## HfPt2Se5Te (space group #8)
MN12-SX results
theoretical band-gap energy: 1.02 eV

## MnZrO3 (space group R-3)
r²SCAN results
lowest zone-centre optic mode frequency (negative when imaginary): 144.5 1/cm

## BaAg2SiS4 (space group #23), in the unit cell of BaAg2SiSe4
r²SCAN results
theoretical minimum direct band gap: 1.899 eV
lab value: unstrained BaAg2SiS4 (I-42m): smallest direct gap = 2.7 eV (powder, diffuse reflectance)

## SrOBr (space group C2/m), at 1.5 GPa
r2SCAN+D3(BJ) results
cell volume per atom: 22.0 A^3/atom

## La2NbVO8 (space group #119)
OFR2 results
excess enthalpy over a mechanical mixture of I41/amd LaVO4 and I41/amd LaNbO4: 2.011 meV per atom

## PdCuGa2 (space group #225)
PET-OMAD-S (machine-learned potential) results
cell volume per atom: 13.8 A^3/atom

## ordered Cs0.75Rb0.25Te (space group #6)
PBEsol results
hole eff. mass (directional harmonic avg.): 0.576 m0
Voigt–Reuss–Hill shear modulus: 8.63 GPa
modulus of elasticity (Hill average): 21.45 GPa
maximum zone-centre phonon frequency ω_max of the modelled cell: 167.7 1/cm
excess enthalpy over a mechanical mixture of Pbam CsTe and Pbam RbTe: 3.595 meV per atom
Poisson's ratio νH in the Hill approximation: 0.242

## MgCdZn2S4 (space group R3m), -2.4% uniaxial strain along [11-20]
PBEsol results
lowest zone-centre optic mode frequency (negative when imaginary): 39.92 1/cm
⟨ε∞⟩: 5.651
orientationally averaged refractive index in the long-wavelength limit: 2.377

## Ag3Bi (space group #59)
rSCAN results
remark: doubtful: it includes the strain energy of another functional's geometry
formation energy per atom: 0.08 eV/atom

## CaPtAs2O8 (space group C2/m), -1% biaxial strain in the (001) plane
vdW-DF3-opt1 results
cell volume per atom: 12.8 A^3/atom

## platinum ditelluride (space group #164), (0001)-plane biaxial strain: -2.4%
r²SCAN results
average DOS within approximately ±0.2 eV of the Fermi level: 0.318 states/eV per atom
E_strained − E_unstrained: 13.60 meV per atom

## Ca2MgSe3 (space group #164)
r²SCAN results
theoretical minimum direct band gap: 3.470 eV